Crystal	Symmetry	Theory	Bulk modulus B0 [GPa]	experimental value
PbSrPBr	R3m	r²SCAN	24	-
Co5WSi4	P4/mmm	PET-OMat-S (machine-learned potential)	217	-
tetragonal Hf2TaNbCr8	P-4m2, tetragonal	GGA-PBEsol	230	-
tetragonal Cu5Zn4Tl	P4/mmm, tetragonal	GGA-PBEsol	114	-
orthorhombic Sr2LiAgP2	Pmm2, orthorhombic	PET-MAD-S 1.6 (machine-learned potential)	51	-
tetragonal chromium nitride (CrN)	I4/mmm, tetragonal	r²SCAN	279	CrN (Pnma): bulk modulus 262 GPa (powder, 295 K, synchrotron XRD in a diamond-anvil cell)
orthorhombic Ba2PdGa3	Fmmm, orthorhombic	PET-OMat-S (machine-learned potential)	37	-
MgSnH6	R-3	r²SCAN	23	-